First-principles data

At the vdW-DF-C09 level, cubic MgAg$_{2}$Sc in Fm$\bar{3}$m shows an elastic modulus C$_{44}$ of 52.81 GPa, a Poisson's ratio (Voigt–Reuss–Hill average) of 0.322, a polycrystalline P-wave velocity of 4.574 km/s, an aggregate shear-wave velocity V$_{S}$ of 2.345 km/s and a Debye temperature from elastic constants of 295.9 K. At the SevenNet-l3i5 (machine-learned potential) level, rhombohedral In$_{2}$GaAlSe$_{6}$ in R3 shows an elastic modulus C$_{44}$ of 6.75 GPa, a Poisson's ratio (Voigt–Reuss–Hill average) of 0.404, a polycrystalline P-wave velocity of 3.732 km/s, an aggregate shear-wave velocity V$_{S}$ of 1.498 km/s and a Debye temperature from elastic constants of 174.6 K. At the SevenNet-0 (machine-learned potential) level, trigonal HgZn$_{5}$O$_{6}$ in P3m1 shows an elastic modulus C$_{44}$ of 22.31 GPa. According to PET-OMat-S (machine-learned potential), tetragonal Hf$_{2}$TiSiO$_{8}$ in I$\bar{4}$m2 has an elastic modulus C$_{44}$ of 57.25 GPa, a Poisson's ratio (Voigt–Reuss–Hill average) of 0.336, a polycrystalline P-wave velocity of 6.821 km/s, an aggregate shear-wave velocity V$_{S}$ of 3.394 km/s and a Debye temperature from elastic constants of 500.0 K. At the PBE level, rock-salt HfN in Fm$\bar{3}$m shows an elastic modulus C$_{44}$ of 115.6 GPa, a Poisson's ratio (Voigt–Reuss–Hill average) of 0.260, a polycrystalline P-wave velocity of 5.909 km/s, an aggregate shear-wave velocity V$_{S}$ of 3.366 km/s and a Debye temperature from elastic constants of 490.4 K. Experimentally, it has a C44 of 150 GPa (295 K, neutron scattering), a Poisson's ratio of 0.25 (cubic) and a Debye temperature of 421 K (B1, calorimetric, computed per mole of metal atoms, not per mole of all atoms, low-temperature specific heat). According to PET-OMat-S (machine-learned potential), Ir2TlSn2 in P-3m1 has an elastic modulus C$_{44}$ of 45.81 GPa. According to PBEsol, CdZn3Se4 in P-43m has an elastic modulus C$_{44}$ of 32.88 GPa. According to PBEsol, ZrO2 in Fm-3m (on the lattice of CeO2) has an elastic modulus C$_{44}$ of 17.17 GPa and a Poisson's ratio (Voigt–Reuss–Hill average) of 0.277. When unstrained ZrO2 (cubic, Fm-3m) is measured, the C44 is 60 GPa (single crystal) and the Poisson's ratio is 0.31 (298 K).